Calculated properties

Calculations on RuRhGa2 in No. 123 with LDA yield a density of states within about 0.2 eV of the Fermi level of 0.364 states/eV per atom and a mean Fermi velocity of 5.950 10⁵ m/s.
Calculations on Ge2SiC in P-4m2 (at 3 GPa) with LDA yield a volume of 15.6 Å³/atom.
With GGA-PBEsol, we obtain for RuPdAlGa in No. 47 a bulk modulus of 201 GPa.
Calculations on BaSrTe2 in No. 166 (+3% [11-20] uniaxial strain) with SG4 (remark: without LO-TO splitting) yield a highest zone-center phonon frequency of 131 cm-1.
With GGA-PBEsol, we obtain for Ta2Nb2CN in P3m1 an elastic constant C33 of 458.5 GPa, an elastic constant C44 of 109.5 GPa, a Drude plasma energy (mean over directions) of 4.979 eV, a Drude plasma energy (in the basal plane) of 4.785 eV, a Drude plasma energy (along c) of 5.347 eV and a resistivity times mean free path, ρλ (mean over directions) of 11.54 10⁻¹⁶ Ω m².
Calculations on Li2LaLuTe4 in No. 10 with PET-MAD-S 1.6 (machine-learned potential) yield a shear modulus (Hill average) of 18.07 GPa, a Young's modulus (Hill average) of 45.96 GPa, a Poisson's ratio (Hill average) of 0.272, a longitudinal speed of sound in a polycrystal of 3.119 km/s, a transverse speed of sound in a polycrystal of 1.747 km/s and an elastic Debye temperature of 187.6 K.
With HSE, we obtain for In7AsSb6 in No. 160 a theoretical band gap of 0.00 eV.
With GGA-PBEsol, we obtain for LaAu4In in F-43m a formation energy of -0.50 eV/atom.
Calculations on Lu3NbO7 in Cmcm with HSE yield a bulk modulus of 156 GPa.
Experimentally, unstrained Nb2O5 (amorphous) has a static permittivity of 41.4 (ac value). With r²SCAN, we obtain for Nb2O5 in C2/m (-0.8% uniaxial strain along [100]) a static dielectric constant of 40.0.
Calculations on Zn4S2SeTe in No. 121 with Stillinger-Weber (force field) yield a lowest optical phonon at the zone centre (negative if imaginary) of 117.9 cm⁻¹.
With rVV10, we obtain for Pb2ZnO2Br2 in C2/m a formation energy of -1.36 eV/atom.
Calculations on Cd4Cu4As3P in I4mm with r²SCAN yield a formation energy of -0.04 eV/atom.
Calculations on Ca4SnPbTe6 in No. 12 with r²SCAN yield a volume of 33.1 Å³/atom.
In experiments on ZnO (P63mc), the thermal conductivity is 60 W/(m K) (300 K), the thermal conductivity is 60 W/(m K) (wurtzite, in the basal plane) and the thermal conductivity is 54 W/(m K) (single crystal, along c, 300 K). Calculations on zinc oxide with GGA-PBEsol yield a lowest optical phonon at the zone centre (negative if imaginary) of 88.53 cm⁻¹, a mean lattice thermal conductivity at 300 K of 46.84 W/(m K), a lattice thermal conductivity across the c axis at 300 K of 45.04 W/(m K), a lattice thermal conductivity along the c axis at 300 K of 50.43 W/(m K) and a mean lattice thermal conductivity at 300 K with a single isotope of each element of 51.83 W/(m K).
Calculations on Bi2Sb2SSeTe4 in No. 8 with rVV10 yield a lowest optical phonon at the zone centre (negative if imaginary) of 32.73 cm⁻¹.
Calculations on Hf2ZrTiO8 in No. 35 ((001) biaxial strain, ε∥ = +2.4%, ε⊥ = 0) with r2SCAN+rVV10 yield an energy relative to the unstrained cell of 19.54 meV/atom and a mean in-plane stress, positive in tension of 10.21 GPa.
Calculations on Hf4C2SbP in P-6m2 with r2SCAN-L yield a volume of 16.2 Å³/atom.
Calculations on Ga2Al3P5 in No. 5 with PET-OMAD-S (machine-learned potential) yield a shear modulus (Hill average) of 43.46 GPa, a Young's modulus (Hill average) of 110.6 GPa, a Poisson's ratio (Hill average) of 0.272, a Vickers hardness (empirical estimate) of 6.562 GPa, a longitudinal speed of sound in a polycrystal of 6.731 km/s and a transverse speed of sound in a polycrystal of 3.765 km/s.
With SevenNet-0 (machine-learned potential), we obtain for Heusler NbRu2Al (+0.5% [111] uniaxial strain) an energy relative to the unstrained cell of 0.119 meV/atom and a uniaxial stress, positive in tension of 0.496 GPa.
With rVV10, we obtain for ZrVSe2Te2 in No. 10 a net magnetic moment of 0.21 μB/atom.
With r²SCAN, we obtain for CaCu2P2 in P-3m1 a theoretical band gap of 0.00 eV.
With HSE, we obtain for AgSn3 in No. 166 a theoretical band gap of 0.00 eV.
With DD-RSH-CAM, we obtain for pyrochlore lutetium titanate (+0.5% [001] uniaxial strain) a theoretical smallest direct gap of 5.508 eV.